Computed values

Crystal, Symmetry, Case, Method, Remark, E_vac − E_CBM [eV], experiment
ZnCa4O5, "I4/m, No. 87", "(1 1 0) slab, 21.1 Å thin film", GGA-PBE, -, 1.34, -
Al2Ga2InAs5, "R3m, No. 160", "(11-20) slab, 6.2 Å thin film", GGA-PBEsol, -, 4.82, -
W2S3Se, "Cm, No. 8", "nanosheet, 1L nanosheet", GGA-PBEsol, doubtful, 3.69, -
zinc-blende indium nitride, -, "(1 1 0) slab, 10.6 Å thin film", GGA-PBEsol, -, 4.84, InN (P63mc): electron affinity = 5.8 eV
AlGa2AsSb2, "P3m1, No. 156", "(11-20) slab, 6.4 Å thin film", LDA, -, 4.92, -
Cd3MgS2Te2, "R3m, No. 160", "(11-20) slab, 6.5 Å thin film", GGA-PBEsol, -, 3.90, -
BiSb3Te6, -, sheet, AM05, -, 4.04, -
α-germanium selenide, -, "nanosheet, 1L nanosheet", rSCAN, -, 3.38, GeSe (Pnma): electron affinity = 4.27 eV (ionisation energy less the band gap)
ZrHf2S4Te2, -, "neutral point defect Zr(Hf) in a sheet, periodic cell with 36 atoms", r²SCAN, -, 5.04, -
In3Ga2P3As2, Imm2, "(010) surface, 8.1 Å film", LDA, -, 4.28, -
rutile-type silica, -, "(0 0 1) slab, 4.0 Å thin film", RPBE, -, 4.95, "SiO2 (amorphous): electron affinity = 0.9 eV (300 K, approximate)"
In2SeS, "Cm, No. 8", "nanosheet, 2 layers thick", HSE06@PBE, -, 4.40, -
Al2NP, "P3m1, No. 156", "(11-20) slab, 7.0 Å thin film", GGA-PBEsol, -, 3.88, -
SnSSe, "P3m1, No. 156", "nanosheet, 1L nanosheet", HSE06@PBE, doubtful, 4.85, -
MgZnO2, P3m1, "(11-20) surface, 6.6 Å film", BLYP, -, 3.43, -
Mg2SrN2, "P-3m1, No. 164", "(11-20) slab, 7.3 Å thin film", PBE+D3(BJ), -, 2.10, -